Simulation summary

Crystal & Symmetry & System & Theory & Remark & Result & expt. \\
\hline
KHSe & No. 11 & on the lattice of RbHSe & DFT-PBEsol & - & Voigt–Reuss–Hill shear modulus 3.32 GPa; polycrystalline Young's modulus (Hill) 8.62 GPa; Voigt-Reuss-Hill Poisson ratio ν$_{VRH}$ 0.297; aggregate compressional wave velocity V$_P$ 2.214 km/s; S-wave velocity of the polycrystalline material 1.190 km/s & - \\
BiGaSe$_2$ & No. 166 & - & MACE-MPA-0 (machine-learned potential) & - & Voigt–Reuss–Hill shear modulus 16.21 GPa; polycrystalline Young's modulus (Hill) 42.13 GPa; elastic stiffness c11 63.26 GPa; elastic stiffness c12 23.74 GPa; elastic stiffness c13 28.59 GPa; elastic stiffness c33 36.75 GPa & - \\
Ni$_2$CrCa$_5$O$_8$ & No. 123 & - & SevenNet-0 (machine-learned potential) & - & Voigt–Reuss–Hill shear modulus 59.60 GPa; polycrystalline Young's modulus (Hill) 155.0 GPa; elastic stiffness c11 230.1 GPa; elastic stiffness c12 88.77 GPa; elastic stiffness c13 87.11 GPa; elastic stiffness c33 183.3 GPa & - \\
Ni$_2$Pt$_6$Ta & No. 12 & - & EAM (force field) & - & Voigt–Reuss–Hill shear modulus 65.16 GPa; polycrystalline Young's modulus (Hill) 179.9 GPa; Voigt-Reuss-Hill Poisson ratio ν$_{VRH}$ 0.381; aggregate compressional wave velocity V$_P$ 4.214 km/s; S-wave velocity of the polycrystalline material 1.851 km/s; Debye characteristic temperature from elastic data 256.6 K & - \\
C14H4Cl6N4 & P-1 & - & rVV10 & - & Voigt–Reuss–Hill shear modulus 7.88 GPa; polycrystalline Young's modulus (Hill) 20.46 GPa; Voigt-Reuss-Hill Poisson ratio ν$_{VRH}$ 0.298 & - \\
Ti4MoN5 & I4/mmm & - & MACE-MPA-0 (machine-learned potential) & - & Voigt–Reuss–Hill shear modulus 131.0 GPa; polycrystalline Young's modulus (Hill) 339.1 GPa; elastic stiffness c11 461.4 GPa; elastic stiffness c12 254.7 GPa; elastic stiffness c13 135.6 GPa; elastic stiffness c33 501.8 GPa & - \\
hexagonal mercuric oxide & - & - & rev-vdW-DF2 & - & Voigt–Reuss–Hill shear modulus 14.41 GPa; polycrystalline Young's modulus (Hill) 38.28 GPa; elastic stiffness c11 55.61 GPa; elastic stiffness c12 23.60 GPa; elastic stiffness c13 27.87 GPa; elastic stiffness c33 66.27 GPa & - \\
CdAuKSe$_2$ & No. 13 & - & PET-MAD-S 1.6 (machine-learned potential) & - & Voigt–Reuss–Hill shear modulus 8.82 GPa; polycrystalline Young's modulus (Hill) 23.27 GPa; Voigt-Reuss-Hill Poisson ratio ν$_{VRH}$ 0.320; aggregate compressional wave velocity V$_P$ 2.389 km/s; S-wave velocity of the polycrystalline material 1.229 km/s; Debye characteristic temperature from elastic data 133.7 K & - \\
Cr3Rh7 & C2/m & - & SevenNet-0 (machine-learned potential) & not the ground state & Voigt–Reuss–Hill shear modulus 51.25 GPa; polycrystalline Young's modulus (Hill) 143.7 GPa; Voigt-Reuss-Hill Poisson ratio ν$_{VRH}$ 0.402; aggregate compressional wave velocity V$_P$ 5.409 km/s; S-wave velocity of the polycrystalline material 2.192 km/s; Debye characteristic temperature from elastic data 309.2 K & - \\
Sr4BaO5 & I4/m & - & MACE-MPA-0 (machine-learned potential) & - & Voigt–Reuss–Hill shear modulus 50.82 GPa; polycrystalline Young's modulus (Hill) 126.2 GPa; elastic stiffness c11 153.2 GPa; elastic stiffness c12 48.05 GPa; elastic stiffness c13 44.79 GPa; elastic stiffness c33 151.3 GPa & - \\
In$_4$Pd$_5$Ni & No. 12 & - & PET-OMat-S (machine-learned potential) & - & Voigt–Reuss–Hill shear modulus 21.80 GPa; polycrystalline Young's modulus (Hill) 60.82 GPa; Voigt-Reuss-Hill Poisson ratio ν$_{VRH}$ 0.395; aggregate compressional wave velocity V$_P$ 3.710 km/s; S-wave velocity of the polycrystalline material 1.548 km/s; Debye characteristic temperature from elastic data 194.8 K & - \\
Ga$_2$IrPtBa & No. 119 & - & MACE-MPA-0 (machine-learned potential) & - & Voigt–Reuss–Hill shear modulus 27.50 GPa; polycrystalline Young's modulus (Hill) 72.74 GPa; elastic stiffness c11 118.3 GPa; elastic stiffness c12 37.14 GPa; elastic stiffness c13 55.62 GPa; elastic stiffness c33 84.56 GPa & - \\
NiPbC$_2$O$_6$ & No. 166 & - & SevenNet-l3i5 (machine-learned potential) & - & Voigt–Reuss–Hill shear modulus 17.17 GPa; polycrystalline Young's modulus (Hill) 48.20 GPa; elastic stiffness c11 174.0 GPa; elastic stiffness c12 83.17 GPa; elastic stiffness c13 47.56 GPa; elastic stiffness c33 94.56 GPa & - \\
Sn$_2$Ge$_2$Pb$_3$ & No. 160 & - & PET-OMAD-S (machine-learned potential) & - & Voigt–Reuss–Hill shear modulus 13.41 GPa; polycrystalline Young's modulus (Hill) 35.95 GPa; elastic stiffness c11 56.65 GPa; elastic stiffness c12 28.33 GPa; elastic stiffness c13 26.09 GPa; elastic stiffness c33 65.19 GPa & - \\
cubic potassium tantalate & - & started as P4mm & DFT-PBEsol & - & Voigt–Reuss–Hill shear modulus 128.9 GPa; polycrystalline Young's modulus (Hill) 319.5 GPa; elastic stiffness c11 456.0 GPa; elastic stiffness c12 78.13 GPa; elastic stiffness c44 99.41 GPa & shear modulus = 124 GPa, Young's modulus = 316 GPa, C11 = 393.6 GPa, C12 = 102.7 GPa (cubic perovskite, single crystal, Brillouin scattering), C44 = 109 GPa (cubic, single crystal, 298 K) \\
lead selenide & No. 186 & - & BEEF-vdW & doubtful: it relaxed to a cell whose proportions differ from the given one's by over 8% & Voigt–Reuss–Hill shear modulus 6.65 GPa; polycrystalline Young's modulus (Hill) 16.93 GPa; elastic stiffness c11 39.36 GPa; elastic stiffness c12 14.18 GPa; elastic stiffness c13 6.21 GPa & PbSe (Fm-3m): shear modulus = 25.3 GPa (300 K, ultrasonic pulse-echo), Young's modulus = 64.8 GPa \\